Calculated properties

r²SCAN+rVV10 predicts that NaNb8In (P4/nmm) has a bulk modulus K of 76 GPa. the study of a defect (r²SCAN, against HSE06's band edges) predicts that a Cu_{i} center in InAl3N4 (No. 8) has a defect formation energy for a midgap Fermi level, minimized over the allowed atomic chemical potentials of 3.46 eV and a formation energy of interstitial Cu at mid-gap, referenced to elemental Cu of 3.23 eV. DFT (r2SCAN) predicts that Ta3Ru2Hg2 (No. 139) has a formation enthalpy of -0.09 eV per atom. DFT (r2SCAN) predicts that ZrCo3B2 (No. 166) has a volume per atom of 10.0 Å³/atom. Measurements on ZrCo3B2 (P6/mmm) find a volume of 10.39 Å³/atom (diffraction). DFT (r2SCAN) predicts that Co17Ni12 (No. 217) has a bulk modulus K of 206 GPa. r²SCAN+rVV10 predicts that RbAlTiO4 (No. 173) has a formation enthalpy of -3.08 eV per atom. derived from HSE06, and from the study of doping limits (r²SCAN, against HSE06's band edges) gives Zn3Al6SiP4Se8 (No. 3) a doping-limit window width of 0.56 eV. DFT (r2SCAN) gives Li8PbBi2ZnO12 (No. 3) a bulk modulus K of 96 GPa. DFT (r2SCAN) predicts that the (10-12) Sr2La3Ge3 surface (No. 193) has a surface formation energy of 0.64 J m⁻². DFT (r2SCAN) gives a Cu_{i} center in Cr2Zr2SiO12 (No. 60) a Cu binding energy (one added atom) of -0.04 eV, a relaxation volume of one Cu interstitial of -6.0 Å³ and a M_tot(host cell + one Cu atom) − M_tot(host cell) of 1 μB. r²SCAN+rVV10 predicts that CH3NH3TlGe2Cl6 (P1) has a volume per atom of 18.7 Å³/atom. r²SCAN+rVV10 gives Zr3Ni2CuSn3 (No. 44) a volume per atom of 19.1 Å³/atom. r²SCAN+rVV10 gives ZrTiMo2O10 (No. 2) a bulk modulus K of 74 GPa. DFT (r2SCAN) predicts that Na2CuAs (Cmcm) has an elastic shear modulus of 21 GPa and a Young's modulus of elasticity of 53 GPa. DFT (r2SCAN) gives AgAl2F7 (Imma) an elastic shear modulus of 48 GPa and a Young's modulus of elasticity of 114 GPa. hybrid DFT (HSE06) predicts that Li6O2Te (No. 69) (without spin polarization) has a volume per atom of 14.5 Å³/atom. DFT (r2SCAN) gives Li2MgO2 (No. 164) a formation enthalpy of -2.35 eV per atom. r²SCANh gives LaAl2N3 (Cmc21) a calculated smallest direct band-gap energy Eg,dir of 2.94 eV, a calculated E_gap with SO coupling of 2.76 eV, a crystallographic density Dx of 4.96 g cm⁻³ and a decomposition energy ΔEd (compound minus competing phases) of 45 meV atom⁻¹. DFT (r2SCAN) gives Zr15Ni16Sn14Sb2 (No. 8) a formation enthalpy of -0.70 eV per atom. DFT (r2SCAN) predicts that Sr2Ni9B6 (R-3c) has a crystallographic density Dx of 6.42 g cm⁻³, a decomposition energy ΔEd (compound minus competing phases) of 15 meV atom⁻¹, a cohesion energy of 5.21 eV per atom and a density of states at the Fermi energy of 0.29 per eV per atom. DFT (r2SCAN) gives the (110) beta1-Cu3Al surface a work function φ of 4.82 eV. DFT (r2SCAN) gives WAl3 (No. 12) a formation enthalpy of -0.17 eV per atom. DFT (r2SCAN) gives WP2O7 (No. 122) a bulk modulus K of 103 GPa. hybrid DFT (HSE06) predicts that CaBe11Se12 (No. 162) has a decomposition energy ΔEd (compound minus competing phases) of 569 meV atom⁻¹. DFT (r2SCAN) gives TiSi2-type titanium digermanide an elastic shear modulus of 92 GPa and a Young's modulus of elasticity of 220 GPa. DFT (r2SCAN) gives LiZr3Ga2N (No. 227) (remark: the magnetic order is undecided) a largest site-resolved magnetic moment of 0.05 μB, a magnetic polarization J of 0.05 T, a magnitude of the spin polarization at the Fermi level of 16 % and an energy of the lowest non-ferromagnetic order relative to the ferromagnetic state of 1 meV per magnetic atom. r²SCAN+rVV10 predicts that Li19Ga8C48 (P3m1) has a crystallographic density Dx of 2.76 g cm⁻³, a decomposition energy ΔEd (compound minus competing phases) of 15 meV atom⁻¹, a cohesion energy of 5.77 eV per atom and a density of states at the Fermi energy of 0.15 per eV per atom. hybrid DFT (HSE06) gives PbHgCd4O4(BO3)2 (Pnma) a calculated Eg of 1.79 eV. DFT (r2SCAN) predicts that Hf3MoN4 (No. 221) has an elastic shear modulus of 149 GPa and a Young's modulus of elasticity of 380 GPa. DFT (r2SCAN) predicts that Ba3Si2O5Br4 (No. 90) has a crystallographic density Dx of 3.92 g cm⁻³, a decomposition energy ΔEd (compound minus competing phases) of 44 meV atom⁻¹ and a cohesion energy of 5.34 eV per atom. DFT (r2SCAN) gives the (10-11) Sc3NbN4 surface (No. 194) a surface formation energy of 2.18 J m⁻². DFT (r2SCAN) predicts that the (20-21) AlHf3N2 surface (No. 194) has a surface formation energy of 1.93 J m⁻².